Simulation summary

According to PET-MAD-S 1.6 (machine-learned potential), 9R-barium metasilicate has an average volume per atom of 11.9 Å^3/atom. According to SevenNet-l3i5 (machine-learned potential), SrMgAgSn<sub>2</sub> (I-4m2) (uniaxial strain ∥ [001]: +3%) has an average volume per atom of 27.4 Å^3/atom. According to PET-OMat-S (machine-learned potential), LuNi<sub>2</sub>Si<sub>2</sub> (I4/mmm) (uniaxial strain ∥ [100]: +1%) has an average volume per atom of 14.6 Å^3/atom. At the BLYP+D3(BJ) level, copper(III) fluoride (P6<sub>3</sub>22) (biaxially strained by -1% in the (10-10) plane) shows an average volume per atom of 11.0 Å^3/atom. According to PBEsol, MgCdZn<sub>2</sub>Te<sub>3</sub>S (Cm) has an average volume per atom of 28.1 Å^3/atom. According to TPSS, Pt<sub>2</sub>CuGa (P4/mmm) has an average volume per atom of 14.0 Å^3/atom. According to r2SCAN+D3(BJ), Na<sub>2</sub>PtI<sub>6</sub> (R-3) (uniaxial strain ∥ [11-20]: +1.5%) has an average volume per atom of 35.1 Å^3/atom. At the PBEsol level, NbRu2Al (Fm-3m) (+1.5% biaxial strain in the (001) plane) shows an average volume per atom of 14.6 Å^3/atom. In experiments on unstrained NbRu2Al (Fm-3m), the volume is 14.43 Å³/atom (diffraction). At the rigid-ion Morse (force field) level, zinc silicate-III (Pnma) (biaxially strained by -1% in the (010) plane) shows an average volume per atom of 12.0 Å^3/atom. Experimentally, unstrained Zn2SiO4 (R-3) has a volume of 12.42 Å³/atom (diffraction). At the r²SCAN level, CdHgZn<sub>2</sub>Te<sub>4</sub> (I-4) shows an average volume per atom of 31.7 Å^3/atom. According to PBEsol, SnSi4C5 (I-4) has an average volume per atom of 11.3 Å^3/atom. According to PBEsol, BaPt<sub>2</sub>Au<sub>4</sub> (I4/mmm) has an average volume per atom of 19.2 Å^3/atom. According to r²SCAN, Cu<sub>2</sub>GeSSe<sub>2</sub> (Cmc2<sub>1</sub>) has an average volume per atom of 20.4 Å^3/atom. At the HSE06 level, W<sub>3</sub>NbRh<sub>2</sub> (Fmm2) shows an average volume per atom of 15.8 Å^3/atom. According to LDA, Ni2Te (Cmcm) has an average volume per atom of 16.4 Å^3/atom. At the r²SCAN level, alpha-PbO2-type magnesium fluoride shows an average volume per atom of 10.6 Å^3/atom. As measured, MgF2 (P42/mnm) has a volume of 10.87 Å³/atom (diffraction). At the HSE06 level, chalcopyrite-type zinc silicon phosphide shows an average volume per atom of 19.0 Å^3/atom. According to PBEsol, BeAg2SiS4 (I-4) has an average volume per atom of 18.5 Å^3/atom. At the rigid-ion Morse (force field) level, magnesium orthogermanate (Imma) shows an average volume per atom of 10.6 Å^3/atom. When Mg2GeO4 (Fd-3m) is measured, the volume is 10.01 Å³/atom (diffraction). At the rMS-RPBEl level, Ti<sub>2</sub>WCu (P4/mmm) shows an average volume per atom of 15.3 Å^3/atom. At the PET-MAD-S 1.6 (machine-learned potential) level, tungsten digermanide (I4/mmm) (uniaxial strain ∥ [110]: -0.5%) shows an average volume per atom of 15.0 Å^3/atom. At the vdW-DF3-opt2 level, Hf<sub>3</sub>Sc<sub>2</sub>Zn (P4/mmm) shows an average volume per atom of 20.6 Å^3/atom. According to optB86b-vdW, SrMgPdSnGe (C2221) has an average volume per atom of 22.9 Å^3/atom. According to r²SCAN, NaCl-type scandium monosulfide (uniaxial strain ∥ [110]: +1.2%) has an average volume per atom of 17.7 Å^3/atom. As measured, unstrained ScS (Fm-3m) has a volume of 17.23 Å³/atom (diffraction).